DFT results

Within DFT-PBE, orthorhombic MnFePdNi5 (Amm2, no. 38) is found to have an a of 3.612 Å, a lattice constant b of 7.242 Å, a unit-cell parameter c of 7.278 Å, a density of 8.909 g/cm³, an average nearest-neighbor distance ⟨d_NN⟩ of 2.500 Å and a distance from iron to the closest atom in its first coordination shell of 2.469 Å.

tetragonal Ca2AlTaO6 (I4/m, no. 87) (at 4 GPa) was studied in DFT (LDA), where its volume change equals -1.913 %.

Within DFT-PBE, rhombohedral Ga2ScAlO6 (R3, no. 146) is found to have a lowest Γ-point phonon frequency excluding acoustic modes (imaginary reported as negative) of 162.4 cm^-1, a direction-averaged optical dielectric constant of 4.267, a mean long-wavelength refractive index of 2.066 and a n_e − n_o of -0.056.

hexagonal Ta2Nb2CN3 (P-6m2, no. 187) (-0.8% biaxial strain in the (0001) plane) was studied in DFT-PBE, where its mean in-plane stress σ_∥ (positive = tensile) equals -3.495 GPa.

Within DFT-r2SCAN, CsCl-type ScPd is found to have a volume per atom of 17.9 Å3/atom. In experiments on it, the volume is 17.69 Å³/atom (diffraction).

cubic BaNbO3 (Pm-3m, no. 221) (at 20 GPa) was studied in DFT-PBEsol, where its average DOS within approximately ±0.2 eV of the Fermi level equals 0.211 states/eV per atom.

orthorhombic MgGeP2 (magnesium germanium phosphide) (Pna21, no. 33) was studied in vdW-DF-cx, where its volume per atom equals 22.8 Å3/atom.

2H-tungsten disulfide (-1.5% uniaxial strain along [11-20]) was studied in SevenNet-l3i5+D3(BJ) (machine-learned potential), where its lowest Γ-point phonon frequency excluding acoustic modes (imaginary reported as negative) equals 19.85 cm^-1.

trigonal ordered In0.75Ga0.25Se (P3m1, no. 156) was studied in PBEsol+D3(BJ) (remark: doubtful: it includes the strain energy of another functional's geometry), where its heat of formation equals -0.43 eV per atom.

trigonal Pb2ZnSeTe2 (P-3m1, no. 164) was studied in DFT-PBEsol, where its calculated energy gap equals 0.00 eV.

Within DFT (LDA), monoclinic Ti5Nb3 (Pm, no. 6) is found to have a heat of formation of 0.09 eV per atom.

Within rSCAN, cubic CaHoPd2 (Fm-3m, no. 225) (remark: not the ground state; doubtful) is found to have a total density of states (TDOS) at E_F of 6.338 states/eV per atom.

tetragonal CuMnSb (I-4m2, no. 119) was studied in DFT-PBE, where its volume per atom equals 18.8 Å3/atom.

Within DFT-PBEsol, monoclinic ordered Ta0.25Nb0.75As0.5P0.5 (Cm, no. 8) (+1% biaxial strain in the (001) plane) is found to have a strain energy per atom of 2.979 meV atom⁻¹ and a mean in-plane stress σ_∥ (positive = tensile) of 3.068 GPa.

K2AuSbCl6 (Fm-3m) was studied in PW91 (remark: doubtful: the gap is so narrow that the bands may be crossed or inverted), where its calculated energy gap equals 0.12 eV.

tetragonal Pt8Al2Te (P4/mmm, no. 123) was studied in DFT-PBEsol, where its volume per atom equals 15.9 Å3/atom.

trigonal HfSi3C2Ge2 (P3m1, no. 156) was studied in DFT-PBEsol, where its heat of formation equals 0.11 eV per atom.

Within DFT-r2SCAN, rhombohedral ordered Ge0.375Si0.625 (R3m, no. 160) is found to have a heat of formation of 0.01 eV per atom.

Within WC, cubic ordered Ba0.5Sr0.5HfO3 (Fm-3m, no. 225) is found to have a calculated energy gap of 3.56 eV.

Within r2SCAN+D3(BJ), hexagonal AlBNP (P-6m2, no. 187) is found to have a volume per atom of 14.6 Å3/atom.

Within PBE0@PBE, hexagonal ordered GaSe0.5S0.5 (P-6m2, no. 187) is found to have a calculated direct band gap of 2.544 eV.

Within DFT-r2SCAN, tetragonal La3Ta2N3O4 (I-4m2, no. 119) is found to have a heat of formation of -2.55 eV per atom.

Within PET-OMat-S (machine-learned potential), MoSiC2 (R3m) is found to have a shear modulus (VRH average) of 66.31 GPa, an E_Hill of 179.3 GPa, an elastic tensor component C11 of 291.6 GPa, an elastic tensor component C12 of 133.3 GPa, an elastic tensor component C13 of 147.6 GPa and an elastic tensor component C33 of 399.2 GPa.

Within DFT (LDA), trigonal Rb2PtC2 (P-3m1, no. 164) is found to have a heat of formation of -0.02 eV per atom.

A sheet of Bi2SeTe2 was studied in DFT-HSE06 (remark: doubtful), where its ionization energy equals 6.32 eV.

Within DFT-r2SCAN, Ru (Im-3m) is found to have a volume per atom of 13.9 Å3/atom. In experiments on Ru (P63/mmc), the volume is 13.57 Å³/atom (diffraction).

Within PBE+D4, tetragonal ordered In0.5Al0.5Sb (I-42d, no. 122) (+3% biaxial strain in the (001) plane, other dimensions held) is found to have a lowest Γ-point phonon frequency excluding acoustic modes (imaginary reported as negative) of 45.07 cm^-1.

Within DFT-PBE, tetragonal TiMoN (I41md, no. 109) (+0.8% biaxial strain in the (001) plane) is found to have a strain along the (001) plane normal of -1.122 %.

Within PBE+SOC, tetragonal Mg7La (P4/mmm, no. 123) (-1% biaxial strain in the (001) plane) (remark: doubtful: it includes the strain energy of another functional's geometry) is found to have a strain energy per atom of 2.083 meV atom⁻¹.

Within DFT-PBEsol, rhombohedral ordered In0.5Ga0.5AlO3 (R3, no. 146) (+2% uniaxial strain along [0001], other dimensions held) is found to have a calculated direct band gap of 3.236 eV.

Lu4Ti3O12 (R-3) was studied in optB88-vdW, where its orientationally averaged effective hole mass (harmonic average) equals 0.939 mₑ.

Within DFT (LDA), SiGe3 (P3m1) (+0.75% biaxial strain in the (0001) plane) is found to have a strain along the (0001) plane normal of -0.249 %.